First-principles data

[PET-OMAD-S (machine-learned potential)] PdP2 (space group C2/c): V/N = 16.4 Å^3/atom
[r2SCAN] Ga2NiRh3 (space group Cmmm): V/N = 13.2 Å^3/atom
[PET-OMat-S (machine-learned potential)] HfZrO4 (space group I-4m2), at 2.5 GPa: V/N = 14.2 Å^3/atom
[r2SCAN] LiLaSrSSe2 (space group Cmcm): V/N = 26.1 Å^3/atom
[r2SCAN] PtCaSiGe2 (space group I4mm), +1.2% equibiaxial strain in (110): V/N = 19.2 Å^3/atom
[PBEsol] Al3PSb2 (space group I-4m2), at a pressure of 3 GPa: V/N = 25.0 Å^3/atom
[PET-OMat-S (machine-learned potential)] ordered Mg0.5Cd0.5Se (space group Cm): V/N = 28.4 Å^3/atom
[SevenNet-0 (machine-learned potential)] BiAsO4 (space group Pbcn): V/N = 13.6 Å^3/atom; vs measured: BiAsO4 (P21/c): volume 13.35 Å³/atom (diffraction)
[LDA] ordered Sn0.75Ge0.25Se (space group Pm): V/N = 24.7 Å^3/atom
[rVV10] W2O2IBr3 (space group P1) (remark: doubtful: it relaxed to a cell whose proportions differ from the given one's by over 8%): V/N = 23.0 Å^3/atom
[LDA] BiCaKI6 (space group P312): V/N = 41.8 Å^3/atom
[LDA] ordered Mg0.5Cd0.5Te (space group I-42d): V/N = 32.6 Å^3/atom